DFT results

BaNi2O6Sr (P-6m2) was studied in r2SCAN+rVV10, where its cell volume per atom equals 12.4 Å³/atom.
Within r2SCAN+rVV10, BiKPb2Se4 (C2/m) is found to have a cell volume per atom of 29.7 Å³/atom.
Within r2SCAN+rVV10, the (010) surface of CuBS2 (Pna21) is found to have a surface formation energy of 0.54 J/m^2.
BaBi2S4 (C2/c) was studied in DFT-r2SCAN, where its magnetic moment per atom equals 0.00 μB per atom.
Within r2SCAN+rVV10, AsCsNb2S2 (P-6m2) is found to have a G of 49 GPa and an elastic modulus of 126 GPa.
MgCu2-type SrAl2 (Fd-3m) was studied in r2SCAN, from the Fermi surface, where its average unscreened plasma frequency equals 5.39 eV.
VWHg (P4/nmm) was studied in DFT-r2SCAN, where its magnetic moment per atom equals 0.51 μB per atom.
Within DFT-r2SCAN, the (102) surface of LaCuOTe (P4/nmm) is found to have a valence band maximum below the vacuum level of 3.58 eV.
Within DFT-r2SCAN, Be2Li2O3 (P43212) is found to have a calculated band gap of 6.67 eV.
Er4Ir3Pt9 (Pm-3m) was studied in DFT-r2SCAN, where its bulk modulus equals 206 GPa.
Nb2Se4Sr (Pbcm) was studied in DFT-HSE06, where its calculated direct gap Eg^dir equals 1.20 eV and its calculated Eg^SOC equals 1.05 eV.
Within r2SCAN+U+rVV10, AlNaNi2O6 (C2/m) is found to have an E_form of -1.62 eV/atom.
The (100) surface of Sr3AlSb3 (Cmce) was studied in r2SCAN+rVV10, where its surface formation energy equals 0.49 J/m^2.
LiN3NbZr(001) (Cmcm) was studied in DFT-PBEsol, where its work function φ equals 3.25 eV.
C3S2V4 (P-3m1) was studied in DFT-r2SCAN, where its D_calc equals 4.75 g/cm³, its E_hull (compound itself excluded from the hull) equals 159 meV atom⁻¹, its crystal binding energy relative to isolated atoms equals 5.97 eV/atom and its Fermi-level density of states equals 0.31 per eV per atom.
AlBaGaIr2 (P4/nmm) was studied in r2SCAN+rVV10, where its D_calc equals 9.58 g/cm³, its E_hull (compound itself excluded from the hull) equals 42 meV atom⁻¹, its crystal binding energy relative to isolated atoms equals 5.52 eV/atom and its Fermi-level density of states equals 0.45 per eV per atom.
Interstitial He in Nb4MoO13 (Pmm2) was studied in DFT-r2SCAN, where its He binding energy (one added atom) equals 0.69 eV, its relaxation volume of one He interstitial equals 3.1 Å^3 and its change in total magnetic moment of the cell on adding one He atom equals 0.00 μB.
Within DFT-HSE06, AlAsBeS4Zn3 (C2) is found to have a calculated band gap of 2.83 eV.
As4Ga3Li3O12 (P21212) was studied in G₀W₀@r2SCAN (with r2SCAN's spin-orbit coupling added), where its calculated min. direct gap (G0W0, incl. SOC) equals 6.09 eV and its calculated Eg,dir − Eg (G0W0+SOC) equals 0.00 eV.
Ba32OTe31 (R3m) was studied in DFT-HSE06, where its calculated band gap equals 2.35 eV.
Ba2BiScO6 (Fm-3m) was studied in r2SCAN+rVV10, where its G equals 91 GPa and its elastic modulus equals 226 GPa.
LuCuS2 (Pnma) was studied in DFT-HSE06, where its magnetic moment per atom equals 0.00 μB per atom.
pyrochlore Bi2Sn2O7 (Fd-3m) was studied in DFT-HSE06, where its calculated direct gap Eg^dir equals 4.22 eV, its calculated Eg^SOC equals 3.37 eV, its D_calc equals 8.56 g/cm³ and its E_hull (compound itself excluded from the hull) equals 30 meV atom⁻¹. Measurements on Bi2Sn2O7 (phase not stated) find an optical gap of 2.79 eV (powder, direct-transition Tauc plot, UV-vis diffuse reflectance).
Within DFT-HSE06, MgZnSiO4 (Imma) is found to have a calculated direct gap Eg^dir of 5.19 eV.
CeTi4C2O4 (P2/m) was studied in DFT-r2SCAN (remark: the magnetic order is undecided), where its maximum local magnetic moment equals 0.90 μB, its magnetisation μ0M equals 0.10 T, its absolute value of the spin polarization at EF equals 25 % and its E(lowest non-FM order) − E(FM) equals 0.1 meV per magnetic atom.
Mg13TeS12 (C2/m) was studied in an optimally tuned hybrid with spin-orbit coupling, where its calculated band gap equals 2.63 eV.
Within DFT-r2SCAN, Al2Au2Sr (P4/nmm) is found to have a cell volume per atom of 21.2 Å³/atom.
LaO7SbSnSr (Imma) (ion: O, by: vacancy, directions: 1) was studied in a search for hops corrected in HSE06 (with a learned potential, which alone relaxed some or all structures) (remark: here with no correction for the supercell's size), where its HSE06 migration energy for vacancy-mediated O diffusion along the most favorable pathway equals 1.53 eV.
FeNi2 (Pmma) was studied in DFT-r2SCAN, where its D_calc equals 8.75 g/cm³, its E_hull (compound itself excluded from the hull) equals 7 meV atom⁻¹, its crystal binding energy relative to isolated atoms equals 4.77 eV/atom and its Fermi-level density of states equals 0.53 per eV per atom. Measurements on FeNi2 (awaruite, Pm-3m) find a density of 8.1 g/cm³ (natural mineral, specific gravity, minor Co, S and SiO2).
Ag5Hf12Os4Re5(100) (Cmmm) was studied in the study of adsorption in BEEF-vdW (on RPBE's structures), where its standard deviation σ_BEEF of the binding energy of adsorbed CO equals 0.20 eV.
Within r2SCAN+D4, Bi2Te3 (C2/m) is found to have a bulk modulus of 22 GPa. As measured, Bi2Te3 (alpha, rhombohedral tetradymite, R-3m) has a bulk modulus of 32.5 GPa.
BrNdO (P4/nmm) was studied in r2SCAN+rVV10, where its cell volume per atom equals 20.4 Å³/atom. As measured, it has a volume of 20.49 Å³/atom (diffraction).